Simulation summary

formula & space group & system & measured & method & atomic volume [A^3/atom] \\
\hline
Fe$_{3}$N & P6$_{3}$22 & - & volume = 10.58 Å³/atom (diffraction) & r2SCAN & 10.2 \\
Lu2Hf5Zr2C & P-3m1 & - & - & r2SCAN & 21.9 \\
AgFePdF$_{6}$ & R3 & - & - & r2SCAN+U & 14.2 \\
MgOs2Si2 & I4/mmm & - & - & r2SCAN & 15.9 \\
YRuO$_{3}$ & Cmcm & - & - & r2SCAN & 11.2 \\
KBiO$_{2}$ & Fdd2 & - & KBiO2 (C2/c): volume = 18.92 Å³/atom (diffraction) & r2SCAN+rVV10 & 18.2 \\
ZrFe6Sn6 & P6/mmm & - & - & r2SCAN+rVV10 & 16.9 \\
LiTlCdCl4 & Cmc21 & - & - & r2SCAN & 25.5 \\
Ti3Ni7B2 & R-3m & no spin & - & r2SCAN & 11.1 \\
YFe$_{4}$Ge$_{2}$ & Pnnm & - & - & r2SCAN & 15.1 \\
Mn$_{2}$Rh$_{3}$As & Immm & - & - & r2SCAN & 13.9 \\
Tl2MoF6 & I4/mmm & - & - & r2SCAN+U & 18.0 \\
PbV3O6(PO4) & Pna21 & - & - & HSE06 & 14.7 \\
NaMnCd$_{3}$P$_{3}$ & Pm & - & - & r2SCAN+rVV10 & 21.4 \\
CoMo$_{2}$S$_{4}$ & C2/m & - & volume = 15.82 Å³/atom (diffraction) & r2SCAN & 15.8 \\
Cs$_{2}$Li$_{5}$Zn$_{2}$Cl$_{11}$ & C2 & - & - & r2SCAN & 27.3 \\